Simulation summary

* pyrite FeS₂ (Pa-3): RPBE ΔEf -0.35 eV per atom; vs lab value: formation enthalpy -178.2 kJ/mol, or -0.6156 eV/atom (pyrite, 298.15 K)
* HoPt₃ (Pm-3m): PBE+D3 ΔEf -1.05 eV per atom
* K2CuGa3Se6 (C2/c): rev-vdW-DF2 ΔEf -0.80 eV per atom
* Sb₂O₅ (C2/c): PBE+D3 ΔEf -1.28 eV per atom; vs lab value: formation enthalpy -232 kcal/mol (298 K)
* Ba₄B₁₁O₂₀F (Cmc2₁): revPBE+D3 ΔEf -2.65 eV per atom
* NaCl-type LaN: HSEsol ΔEf -1.44 eV per atom; vs lab value: formation enthalpy -303.34 kJ/mol (rock-salt, 298 K)
* tetragonal WSi2 (I4/mmm): r2SCAN ΔEf -0.30 eV per atom; vs lab value: formation enthalpy -91.8 kJ/mol
* Os₂Si₃ (Pbcn): HSE06 ΔEf -0.57 eV per atom; vs lab value: formation enthalpy -49.5 kcal/mol (298 K)
* EuSe2 (I4/mcm): LDA ΔEf -1.45 eV per atom
* Heusler Ni₂TaAl: B3LYP ΔEf -0.52 eV per atom
* Ni₂TiIn (Fm-3m): revTPSS ΔEf -0.38 eV per atom; vs lab value: formation enthalpy -114 kJ/mol (298 K, direct reaction calorimetry)
* CuAl₂O₄ spinel: revTPSS ΔEf -2.28 eV per atom; vs lab value: formation enthalpy -1824 kJ/mol (powder, DSC of the reaction with CO)